First-principles data

We ran PET-OMat-S+D3(BJ) (machine-learned potential) on hexagonal AlBNP (P6̄m2) (-2.4% biaxial strain parallel to (0001)) and found that its average volume per atom is 13.6 Å³/atom.
When tetragonal LaRh₂As₂ (P4/nmm) is calculated with vdW-DF, the mean density of states in a window of roughly ±0.2 eV centred on EF is 0.811 states/eV per atom.
We ran MACE-MPA-0 (machine-learned potential) on tetragonal Ba₂ZrNbO₆ (P4/mmm) and found that its average volume per atom is 14.9 Å³/atom.
When tetragonal Mg₃ZnS₂Se₂ (I4/mmm) is calculated with r²SCAN, the calculated direct band gap is 1.712 eV.
Experiment gives unstrained GeO2 (rutile, P42/mnm) a band gap of 4.68 eV. When hexagonal GeO₂ (P6₂22) (in the unit cell of TiO₂) is calculated with GLLB-SC, the calculated Eg is 3.63 eV.
We ran GGA-PBE on Ba2FeNbO6 (Amm2) (spins alternating (100) planes) and found that its theoretical density is 6.274 g/cm³ and its mean nearest-neighbor separation is 2.142 angstrom.
In the lab, MgZn2O3 (alloy, P63mc) shows a band gap of 3.99 eV (film, optical transmission). When orthorhombic MgZn₂O₃ (Cmc2₁) (Cmc21 ordering, 33% unlike pairs) is calculated with PBE0@PBE, the calculated direct band gap is 3.831 eV.
When trigonal Cd₃Hg₃Se₂Te₄ (P3m1) is calculated with PBE+D3(BJ) (remark: doubtful: it includes the strain energy of another functional's geometry), the ΔHf is -0.33 eV atom⁻¹.
When ZrTi2N3 (Immm) (+1% biaxial strain in the (001) plane) is calculated with WC, the calculated Eg is 0.00 eV.
We ran PBE+D3(BJ) on Bi2Sb2STe5 (Pm) and found that its shortest center-to-vertex distance in the Bi coordination polyhedron is 2.758 angstrom and its maximum first-shell bond length around bismuth is 3.258 angstrom.
Experimentally, Zr2CS (P63/mmc) has a band gap of 0 eV (211 MAX phase, hexagonal, metallic, no gap). When Zr₂CS MAX phase is calculated with optB86b-vdW, the calculated Eg is 0.00 eV.
When trigonal BaNa₂S₂ (P3̄m1) is calculated with PET-OMAD-S+D3(BJ) (machine-learned potential), the C44 is 25.18 GPa, the Poisson's ratio (Voigt–Reuss–Hill average) is 0.274, the vL (polycrystal) is 4.576 km/s, the polycrystalline shear wave velocity is 2.554 km/s and the θD^el is 288.5 K.
We ran GGA-PBEsol on rhombohedral CdZnSi₂S₆ (R3) (applied [112̄0]–[11̄00] shear of +1.12%) and found that its hole eff. mass (directional harmonic avg.) is 0.621 mₑ, its strain energy per atom is 0.338 meV/atom and its shear stress is 0.526 GPa.
We ran GGA-PBEsol on monoclinic NaH₂PO₃Te (Cm) and found that its theoretical density is 3.198 g/cm³, its mean nearest-neighbor separation is 1.527 angstrom, its lattice constant a is 6.372 angstrom, its b-axis length is 6.461 angstrom, its lattice constant c is 6.544 angstrom and its β (conventional cell) is 116.8 deg.
We ran GGA-PBEsol on a sheet of TlBr (remark: without LO-TO splitting) and found that its highest optical phonon frequency at Γ is 115 1/cm.
We ran PBE+D3(BJ) on orthorhombic SiZr₂GeO₈ (Pmm2) (under 1 GPa) (remark: doubtful) and found that its hole eff. mass (directional harmonic avg.) is 1.360 mₑ.
Experimentally, unstrained NiCl2 (R-3m) has a band gap of 4.7 eV. We ran r2SCAN+rVV10 on CdCl2-type NiCl2 (R-3m) (-1% biaxial strain in the (0001) plane) and found that its calculated Eg is 2.09 eV.
When rhombohedral TaNb₃VN₅ (R3m) (under 2 GPa) is calculated with TPSS, the mean density of states in a window of roughly ±0.2 eV centred on EF is 0.539 states/eV per atom.
We ran vdW-DF-cx on tetragonal La₂FeAlO₆ (P4/mmm) (under 20 GPa) and found that its net magnetic moment μ is 0.16 μ_B/atom.
When trigonal CoAl₂ (P3̄m1) (AFM, alternating (101̄0) planes) is calculated with DFT-LDA, the mean density of states in a window of roughly ±0.4 eV centred on EF is 0.666 states/eV per atom, the maximum spin magnetic moment on a single atom is 0.000 μ_B and the total energy with respect to the ferromagnetically initialised solution is -0.53 meV per Co atom.
When CoCuAl2 (P4/mmm) is calculated with GGA-PBE, the lattice constant a is 2.893 angstrom, the lattice constant c is 5.974 angstrom, the theoretical density is 5.860 g/cm³, the mean nearest-neighbor separation is 2.505 angstrom, the shortest center-to-vertex distance in the Co coordination polyhedron is 2.476 angstrom and the maximum first-shell bond length around cobalt is 2.476 angstrom.
When trigonal CdZnSeTe (P3m1) is calculated with GGA-PBE, the hole eff. mass (directional harmonic avg.) is 0.184 mₑ.
When tetragonal Y₂Si₃As₄O₃ (P4̄2₁m) is calculated with SevenNet-0 (machine-learned potential), the average volume per atom is 20.6 Å³/atom.
We ran r²SCAN on InGaN2 (P3m1) and found that its average volume per atom is 13.6 Å³/atom.
We ran GGA-PBE on In3Pb2Se2 (R-3m) and found that its average volume per atom is 29.1 Å³/atom.
When SnSiO4 (P63) is calculated with GGA-PBEsol (remark: doubtful), the ΔHf is -2.09 eV atom⁻¹.
When hexagonal Ti₂MoAlC₂ (P6₃mc) is calculated with GGA-PBE, the ΔHf is -0.68 eV atom⁻¹.
We ran HSEsol on cubic CsLiCrO₄ (F4̄3m) (-3% biaxial strain parallel to (111)) and found that its calculated direct band gap is 4.115 eV.
When InGa3Se4 (P3m1) (-2% biaxial strain in the (0001) plane) is calculated with PBE+D3(BJ), the lattice constant a is 3.760 angstrom, the lattice constant c is 16.27 angstrom, the theoretical density is 5.334 g/cm³, the mean nearest-neighbor separation is 2.502 angstrom, the shortest center-to-vertex distance in the Ga coordination polyhedron is 2.450 angstrom and the maximum first-shell bond length around gallium is 2.609 angstrom.
We ran r²SCAN on CdTiSi2O7 (C2) (remark: doubtful) and found that its electron effective mass is 2.38 mₑ.
As measured, LaIrGe3 (I4mm) has a = 4.434 Å (single crystal, 300 K, single-crystal X-ray diffraction). When tetragonal LaIrGe₃ (I4mm) is calculated with GGA-PBEsol, the lattice constant a is 4.412 angstrom, the lattice constant c is 10.05 angstrom, the theoretical density is 9.319 g/cm³ and the mean nearest-neighbor separation is 2.579 angstrom.
We ran MACE-MPA-0+D3(BJ) (machine-learned potential) on rhombohedral CaMgPI (R3m) and found that its ΔHf is -1.27 eV atom⁻¹.